DFT results

r2SCAN run on VMn2Si (space group Fm-3m), at 7.5 GPa finished: atomic volume = 10.8 A^3/atom
r2SCAN run on GaScF6 (space group R-3, No. 148) finished: atomic volume = 13.4 A^3/atom
PET-MAD-S 1.6 (machine-learned potential) run on Cu2Mg3 (space group P-3m1, No. 164) finished: atomic volume = 17.9 A^3/atom
HSE06 run on 2H delafossite cuprous aluminate, (10-10)-plane biaxial strain: -0.8% finished: atomic volume = 9.8 A^3/atom [experiment: unstrained CuAlO2 (P63/mmc): volume 9.99 Å³/atom (diffraction)]
r2SCAN run on Bi2Ca3Ba3SbH3 (space group R32, No. 155), at a pressure of 4 GPa finished: atomic volume = 26.4 A^3/atom
MACE-MPA-0 (machine-learned potential) run on WMnAl (space group I4mm) finished: atomic volume = 13.6 A^3/atom
PET-OMAD-S (machine-learned potential) run on CaMg2AsSb (space group P3m1) finished: atomic volume = 25.3 A^3/atom
PET-OMAD-S (machine-learned potential) run on BiSnHgAs (space group I212121, No. 24) finished: atomic volume = 32.3 A^3/atom
HSE12s run on h-BN-type zinc oxide finished: atomic volume = 11.3 A^3/atom [experiment: ZnO (P63mc): volume 11.90 Å³/atom (298 K, diffraction)]
vdW-DF-cx run on AuCs3C4N4 (space group R3c, No. 161) finished: atomic volume = 23.5 A^3/atom
PET-MAD-S 1.6 (machine-learned potential) run on SrMgAg2In2 (space group C2/m) finished: atomic volume = 24.6 A^3/atom
HSE06 run on InZnNiTi (space group F-43m, No. 216) finished: atomic volume = 15.1 A^3/atom
HSE06 run on PbCuSr2Te4 (space group P2/m, No. 10) finished: atomic volume = 33.8 A^3/atom
MS1 run on GaAl3As3Bi (space group Pmm2, No. 25) finished: atomic volume = 25.3 A^3/atom
r2SCAN run on CdZn3Be2SeS3Te2 (space group P1, No. 1) finished: atomic volume = 21.8 A^3/atom
LDA run on Ag2BaS2 (space group P-3m1, No. 164) finished: atomic volume = 22.4 A^3/atom [experiment: volume 23.97 Å³/atom (diffraction)]
r2SCAN run on MnSiO3 (space group R-3) finished: atomic volume = 9.4 A^3/atom [experiment: MnSiO3 (P-1): volume 11.60 Å³/atom (diffraction)]
r2SCAN run on Mo3AlGa2Sb3 (space group Fmm2) finished: atomic volume = 17.2 A^3/atom
r2SCAN run on ilmenite-type magnesium titanate, (11-20)-plane biaxial strain: +2% finished: atomic volume = 10.5 A^3/atom [experiment: unstrained MgTiO3 (R-3): volume 10.25 Å³/atom (diffraction)]
TPSS run on LiSr2NSe (space group P4/mmm) finished: atomic volume = 21.9 A^3/atom
r2SCAN run on Hg2MgZn3S6 (space group Cm) finished: atomic volume = 22.1 A^3/atom
SOGGA11 run on OsPt5 (space group Cmmm) finished: atomic volume = 15.0 A^3/atom
LDA run on PtSnS2Te2 (space group P2/m, No. 10), under uniaxial strain of -3.6% in the [100] direction (remark: doubtful: it relaxed to a cell whose proportions differ from the given one's by over 8%) finished: atomic volume = 23.1 A^3/atom
PBEsol run on zinc-blende AlAs (space group F-43m) finished: atomic volume = 22.8 A^3/atom [experiment: volume 22.67 Å³/atom (diffraction)]